compound  symmetry  system  functional  remark  result  experiment
Gd3Si7  Cmmm  -  HSE  -  V/N 19.2 Å3/atom  -
VPtS$_{4}$  P2/m, No. 10  -  rev-vdW-DF2  -  N(E) within ~0.2 eV of E$_{F}$ 0.422 states/eV per atom; spin polarization P close to the Fermi level 78.43 %; largest atomic spin magnetic moment 1.102 μ_B  -
Sr2Sc2O5  P4/mmm  -  GGA-PBEsol  -  stiffness matrix element C33 164.4 GPa; stiffness matrix element C44 45.12 GPa; polycrystalline Poisson's ratio ν (Hill average) 0.383  -
MgGa$_{2}$O$_{4}$  Pnma, No. 62  -  r²SCAN  doubtful  directional harmonic mean hole mass ⟨1/m$_{h}$*⟩⁻¹ 5.997 m₀  -
Ti$_{2}$MnFeIr$_{2}$Al$_{2}$  P-4m2, No. 115  -  SCAN+rVV10  -  N(E) within ~0.2 eV of E$_{F}$ 0.460 states/eV per atom; spin polarization P close to the Fermi level -91.92 %; largest atomic spin magnetic moment 1.156 μ_B  -
SnSSe  P6$_{3}$mc, No. 186  +3% biaxial strain in (0001), no Poisson relaxation  LDA  without LO-TO splitting  highest phonon wavenumber at q = 0 (without LO–TO splitting) 301 1/cm  -
V3Mo2Cr4  P-3m1  at 15 GPa  r²SCAN  -  ΔV/V$_{0}$ -5.186 %  -
Cu$_{2}$GeS$_{3}$  Cm, No. 8  Cm-type ordering  PET-OMat-S (machine-learned potential)  -  V/N 19.1 Å3/atom  -
Ge$_{7}$C  Pmm2, No. 25  +3% (010) biaxial strain  HSE  -  N(E) within ~0.2 eV of E$_{F}$ 0.026 states/eV per atom  -
Mn$_{2}$O$_{3}$  R-3, No. 148  -  HSE  -  net magnetic moment μ 1.60 μB per atom  -
C3H6N8  P-1  +2% biaxial strain in the (001) plane  HSE06+D3(BJ)  -  theoretical bandgap 5.35 eV  -
ErLa$_{2}$O$_{4}$Cl  P4/mmm, No. 123  -  PBEsol+SOC  not the ground state  theoretical bandgap 0.44 eV  -
LuBiO$_{4}$  I4$_{1}$/amd, No. 141  -  GGA-PBEsol  without LO-TO splitting  highest phonon wavenumber at q = 0 (without LO–TO splitting) 679 1/cm  -
NbCoCu4  F-43m  -  RPA@r2SCAN  doubtful: it includes the strain energy of another functional's geometry  enthalpy of formation 0.10 eV/atom  -
B$_{2}$S$_{2}$O$_{9}$  C2, No. 5  +1.5% (001) biaxial strain  r2SCANh  -  theoretical minimum direct energy gap 9.052 eV  -
Hf$_{4}$C$_{2}$AsS  P-6m2, No. 187  uniaxial [0001] strain of +1%  PET-OMat-S (machine-learned potential)  -  V/N 15.5 Å3/atom  -
cubic Mg$_{2}$Si  -  [111] axis strained by +2.4%, remaining dimensions unchanged  GGA-PBEsol  doubtful: the gap is so narrow that the bands may be crossed or inverted  theoretical minimum direct energy gap 1.650 eV  unstrained Mg2Si (Fm-3m): smallest direct gap 2.17 eV (roughly, at 77 K, by reflectivity)
CoRu$_{3}$Cu$_{4}$  P4mm, No. 99  -  revTPSS  doubtful: it includes the strain energy of another functional's geometry  enthalpy of formation 0.17 eV/atom  -
Ag$_{6}$GeSO$_{8}$  I4$_{1}$/amd, No. 141  +1% (001) biaxial strain  r²SCAN  -  out-of-plane strain normal to (001) -1.279 %  -
In$_{2}$AlF$_{6}$  C2/m, No. 12  -  SevenNet-0 (machine-learned potential)  -  V/N 15.6 Å3/atom  -
Ag7Zr6F31  R-3  +1% uniaxial strain along [11-20], other dimensions held  evGW0@r2SCAN  -  theoretical minimum direct energy gap 6.346 eV  -
Sc$_{4}$RhCo$_{2}$Hg  R-3m, No. 166  +1.2% (0001) biaxial strain  GGA-PBEsol  -  V/N 16.8 Å3/atom  -
BiN$_{2}$F$_{5}$  Immm, No. 71  +3% (100) biaxial strain  evGW0@r2SCAN  -  theoretical bandgap 7.35 eV  -
Fe$_{2}$Se$_{3}$  R-3, No. 148  ISPIN = 1  GGA-PBEsol  -  V/N 15.8 Å3/atom  -